DFT results

Crystal  Space group  Theory  Atomic volume [A^3/atom]  experimental value
Pd2MnSn  No. 123  r2SCAN meta-GGA  16.5  Pd2MnSn (Fm-3m): volume 16.25 Å³/atom (diffraction)
Y6CTe3Se2  C2/m  r2SCAN+rVV10  25.0  -
CuAu6Ge  No. 139  r2SCAN meta-GGA  16.8  -
Mg2CoB6  No. 55  r2SCAN meta-GGA  8.7  -
KSbH2Br8  No. 2  r2SCAN+rVV10  30.0  -
Sc4TiRu5  No. 123  r2SCAN meta-GGA  15.9  -
Tl2Y2TiS6  C2/m  r2SCAN+rVV10  25.6  -
Cu2NpCl6  No. 14  r2SCAN+rVV10  23.9  -
Zr2FeSi  No. 38  r2SCAN meta-GGA  17.8  -
Cs3KTh2Se6  No. 12  r2SCAN+rVV10  36.0  -
YInTe2  Amm2  r2SCAN+rVV10  28.5  -
Ca2SnTe3  No. 71  r2SCAN+rVV10  32.2  -
LaMgPt2Al  No. 119  r2SCAN meta-GGA  20.3  -
Ba6Rh2Ag  No. 162  r2SCAN meta-GGA  44.8  -
Au3GaSn2  No. 139  r2SCAN meta-GGA  21.9  -
Mg2Pd4AuSb  No. 166  r2SCAN meta-GGA  16.4  -
La2Rh3Si5  No. 72  r2SCAN meta-GGA  17.5  -
CsSrFeF6  Imma  r2SCAN+U  17.8  -
Fe2TaSn  Fm-3m  r2SCAN meta-GGA  14.7  -
KTl2IrCl8  P2/m  r2SCAN+rVV10  26.9  -
Li3CrPu2S6  No. 12  r2SCAN meta-GGA  19.8  -
Au6InSb  No. 139  r2SCAN meta-GGA  19.3  -
Fe4Ni7Pd  P-1  r2SCAN meta-GGA  11.4  -
C7H5LaO7S  No. 2  r2SCAN+rVV10  10.9  volume 11.18 Å³/atom (293 K, diffraction)